According to GGA-PBEsol, BaBrPSr in No. 160 has a volume of 33.2 Å³/atom. According to r²SCAN, PdTa2 in No. 129 has a volume of 16.9 Å³/atom. At the DFT-LDA level, Bi3AsS3Te3 in Pm shows a volume of 27.4 Å³/atom. According to GGA-PBEsol, Mg2Hg2ZnS5 in R3m (-1.5% biaxial strain in the (11-20) plane) has a volume of 22.6 Å³/atom. At the mBEEF level, YAgS2 in P2/m (remark: doubtful: this method may have relaxed the cell to another structure than the given one) shows a volume of 24.4 Å³/atom. Experiment gives CdGeP2 (I-42d) a volume of 22.15 Å³/atom (diffraction). According to rev-vdW-DF2, chalcopyrite CdGeP2 in No. 122 has a volume of 23.2 Å³/atom. At the mBEEF level, O4PRb2Tl in No. 44 shows a volume of 19.7 Å³/atom. At the HSE level, As4Ca3Cu2Mg2 in No. 164 shows a volume of 21.5 Å³/atom. In experiments on Si2Zr (Cmcm) at ambient pressure, the volume is 16.79 Å³/atom (diffraction). At the PET-OMat-S (machine-learned potential) level, Si2Zr in No. 63 (under 6 GPa pressure) shows a volume of 16.1 Å³/atom. According to PET-OMat-S (machine-learned potential), LaSSe in No. 8 has a volume of 28.3 Å³/atom. At the r²SCAN level, B4N3P in Pm shows a volume of 7.3 Å³/atom. According to GGA-PBEsol, AlAuBaGa2 in No. 119 has a volume of 21.8 Å³/atom. According to HSE, CGa2Ti6 in No. 123 (uniaxial strain ε = +1% along [001]) has a volume of 15.1 Å³/atom. At the HSE level, CaGaZn in No. 194 (under 0.5 GPa pressure) shows a volume of 21.6 Å³/atom. According to r²SCAN, CNTiW in No. 109 has a volume of 10.0 Å³/atom. According to r²SCAN, Ag2La2O5 in No. 12 (under 8 GPa pressure) has a volume of 14.1 Å³/atom.